First-principles data

Mg₃ZnCd₂S₃Se₃ (space group P31m) / r2SCAN+D3(BJ)-ATM / GH: 19.13 GPa / isotropic Young's modulus in the Voigt–Reuss–Hill (VRH) scheme: 51.76 GPa / highest zone-center phonon frequency of the computed cell: 331.7 cm-1 / energy relative to the composition-weighted average of MgZnSSe and MgCdSSe in their P3m1 forms: -4.500 meV/atom / Poisson's ratio νH in the Hill approximation: 0.353 / vL (polycrystal): 4.618 km/s
IrRu₃Se₈ (space group R3̄) / MACE-MPA-0 (machine-learned potential) / GH: 102.4 GPa / isotropic Young's modulus in the Voigt–Reuss–Hill (VRH) scheme: 256.6 GPa / highest zone-center phonon frequency of the computed cell: 255.2 cm-1 / energy relative to the composition-weighted average of RuSe₂ and IrSe₂ in their Pa3̄ forms: -20.87 meV/atom / Poisson's ratio νH in the Hill approximation: 0.253 / vL (polycrystal): 6.014 km/s
In₂ScGaO₆ (space group R3) / MACE-MPA-0 (machine-learned potential) / GH: 70.48 GPa / isotropic Young's modulus in the Voigt–Reuss–Hill (VRH) scheme: 184.9 GPa / highest zone-center phonon frequency of the computed cell: 612.4 cm-1 / energy relative to the composition-weighted average of InScO₃ and InGaO₃ in their R3c forms: 8.342 meV/atom / Poisson's ratio νH in the Hill approximation: 0.312 / vL (polycrystal): 6.510 km/s
MgCdZnS₃ (space group Cmc2₁) / SevenNet-l3i5 (machine-learned potential) / GH: 19.73 GPa / isotropic Young's modulus in the Voigt–Reuss–Hill (VRH) scheme: 53.08 GPa / highest zone-center phonon frequency of the computed cell: 349.2 cm-1
MoGeSi (space group I4mm) / PET-OMAD-S (machine-learned potential) / GH: 141.8 GPa / isotropic Young's modulus in the Voigt–Reuss–Hill (VRH) scheme: 339.2 GPa / c11: 338.9 GPa / c12: 109.5 GPa / c13: 91.72 GPa / c33: 412.1 GPa
ZrSnSiGeO₈ (space group Pmmm) / rigid-ion Morse (force field) / GH: 115.9 GPa / isotropic Young's modulus in the Voigt–Reuss–Hill (VRH) scheme: 303.1 GPa / highest zone-center phonon frequency of the computed cell: 1008 cm-1 / Poisson's ratio νH in the Hill approximation: 0.308 / vL (polycrystal): 8.567 km/s / transverse sound velocity vt of the polycrystalline aggregate: 4.515 km/s
Li₂TaNbO₆ (space group R3) / PBEsol / GH: 76.83 GPa / isotropic Young's modulus in the Voigt–Reuss–Hill (VRH) scheme: 190.2 GPa / energy relative to the composition-weighted average of LiTaO₃ and LiNbO₃ in their R3c forms: 1.660 meV/atom / Poisson's ratio νH in the Hill approximation: 0.238 / vL (polycrystal): 6.070 km/s / transverse sound velocity vt of the polycrystalline aggregate: 3.559 km/s
Mg₄SiGe (space group P4/mmm) / PET-MAD-S 1.6 (machine-learned potential) / GH: 47.69 GPa / isotropic Young's modulus in the Voigt–Reuss–Hill (VRH) scheme: 112.2 GPa / energy relative to the composition-weighted average of Mg₂Ge and Mg₂Si in their Fm3̄m forms: -0.315 meV/atom / Poisson's ratio νH in the Hill approximation: 0.176 / vL (polycrystal): 6.869 km/s / transverse sound velocity vt of the polycrystalline aggregate: 4.306 km/s
BaSrHfTiO₆ (space group Pmm2) / SevenNet-0 (machine-learned potential) / GH: 81.43 GPa / isotropic Young's modulus in the Voigt–Reuss–Hill (VRH) scheme: 203.5 GPa / highest zone-center phonon frequency of the computed cell: 757.2 cm-1 / Poisson's ratio νH in the Hill approximation: 0.250 / vL (polycrystal): 6.080 km/s / transverse sound velocity vt of the polycrystalline aggregate: 3.512 km/s
Mg₂SnSiN₄ (space group I4̄) / PET-OMat-S (machine-learned potential) / GH: 75.47 GPa / isotropic Young's modulus in the Voigt–Reuss–Hill (VRH) scheme: 192.1 GPa / c11: 216.0 GPa / c12: 89.51 GPa / c13: 118.9 GPa / c33: 178.8 GPa
galena (PbS) / PET-OMat-S (machine-learned potential) / GH: 26.40 GPa / isotropic Young's modulus in the Voigt–Reuss–Hill (VRH) scheme: 67.14 GPa / c11: 120.8 GPa / c12: 13.08 GPa / c44: 15.66 GPa / Poisson's ratio νH in the Hill approximation: 0.272; vs measured: shear modulus 33 GPa (cubic, polycrystal, 293 K, isotropic average from single-crystal data), Young's modulus 68.95 GPa (polycrystal, resonant ultrasound spectroscopy), C11 127 GPa (galena, single crystal, 298 K), C12 29.8 GPa (300 K), C44 23 GPa (300 K), Poisson's ratio 0.27 (polycrystal, PECS sintered)
MgCdZnO₃ (space group P3m1) / MACE-MPA-0 (machine-learned potential) / GH: 31.10 GPa / isotropic Young's modulus in the Voigt–Reuss–Hill (VRH) scheme: 84.79 GPa / c11: 153.0 GPa / c12: 72.85 GPa / c13: 71.69 GPa / c33: 196.2 GPa